Simulation summary

r²SCAN predicts that chalcopyrite CdGeAs2 (I-42d) (remark: doubtful: the gap is so narrow that the bands may be crossed or inverted) has a computed band-gap energy of 0.08 eV. Experiment gives it a band gap of 0.57 eV.
RS-DDH gives TeSeO4 (No. 26) a computed band-gap energy of 5.31 eV.
HSE predicts that a (001)-oriented Ga2Al surface (No. 123) (6.1 Å thick) has a computed band-gap energy of 0.00 eV.
SCAN0 predicts that ZnTaNbN4 (No. 74) has a computed band-gap energy of 1.74 eV.
DD-RSH-CAM predicts that Li3Ba3SbBi2 (No. 189) has a computed band-gap energy of 1.02 eV.
HSE06+D3(BJ) predicts that a sheet of AuF2 (Cmce) (2 layers) has a computed band-gap energy of 0.00 eV.
HSE predicts that a (110)-oriented Ti2RuAu surface (No. 123) (10.7 Å thick) has a computed band-gap energy of 0.00 eV.
DFT-LDA predicts that MgNiGa (No. 189) has a computed band-gap energy of 0.00 eV.
GGA-PBEsol gives a (11-20)-oriented Ba3Ca surface (No. 187) (8.4 Å thick) a computed band-gap energy of 0.00 eV.
HSE03 gives Au6Ag2Zn3 (No. 12) a computed band-gap energy of 0.00 eV.
HSE predicts that a (11-20)-oriented Zr2InN surface (No. 166) (4.9 Å thick) has a computed band-gap energy of 0.00 eV.
HSE gives a (010)-oriented InGa2Al2P5 surface (No. 8) (7.8 Å thick) a computed band-gap energy of 2.05 eV.
r²SCAN predicts that the (010) surface of Al5NP3As (Imm2) (5.7 Å film) (remark: doubtful: so small a gap may close between the k-points) has a computed band-gap energy of 0.04 eV.
GW (G0W0@r2SCAN) predicts that Ag2Hg6BiSbO12 (No. 148) has a computed band-gap energy of 1.70 eV.
HSE predicts that a (100) film of NbPd (about 9 Å thick (on the ordered crystal's own axes), with V for the outermost Nb) has a computed band-gap energy of 0.00 eV.
DFT-LDA gives Ta2Co3Au2 (No. 166) a computed band-gap energy of 0.00 eV.
GGA-PBEsol predicts that a (10-10)-oriented Ca3AuIn3Ge2 surface (No. 189) (12.7 Å thick) has a computed band-gap energy of 0.00 eV.
GGA-PBEsol predicts that a (11-20)-oriented In3Ga2As4Sb surface (No. 160) (8.5 Å thick) has a computed band-gap energy of 0.92 eV.
WC predicts that a (11-20)-oriented K2AgAuTe2 surface (No. 187) (7.0 Å thick) has a computed band-gap energy of 1.47 eV.
GGA-PBEsol predicts that the (11-20) surface of LaFeO3 (R-3c) (10.9 Å film) has a computed band-gap energy of 0.00 eV.
HSE predicts that SrMg2Zn2In2 (R-3m) has a computed band-gap energy of 0.00 eV.
SOGGA gives Ba2SiGe3 (No. 44) a computed band-gap energy of 0.00 eV.
HSE gives Hf2NiSi3 (No. 69) a computed band-gap energy of 0.00 eV.
HSE predicts that a (100) film of Mo2RuNi (about 8 Å thick ({110} on the underlying tetragonal axes)) has a computed band-gap energy of 0.00 eV.
DD-r2SCANH predicts that Cs2NaLiGe2F12 (No. 5) has a computed band-gap energy of 12.38 eV.
HSE predicts that a (010)-oriented BaAgBiSe3 surface (No. 11) (6.4 Å thick) has a computed band-gap energy of 1.67 eV.
HSE predicts that Ru4Ag2CuNi5 (No. 8) has a computed band-gap energy of 0.00 eV.
GGA-PBEsol predicts that BaCaZnP2 (No. 36) has a computed band-gap energy of 0.51 eV.
HISS gives the (10-11) surface of Nb3N2 (R-3c) (8.7 Å film) a computed band-gap energy of 0.00 eV.
GGA-PBEsol predicts that the (110) surface of Sr2Ir (Fm-3m) (10.1 Å film) has a computed band-gap energy of 0.00 eV.
HSE gives TlCdBr3 (No. 62) a computed band-gap energy of 3.71 eV.
rev-vdW-DF2 predicts that In3AlSe3S (P1) has a computed band-gap energy of 0.61 eV.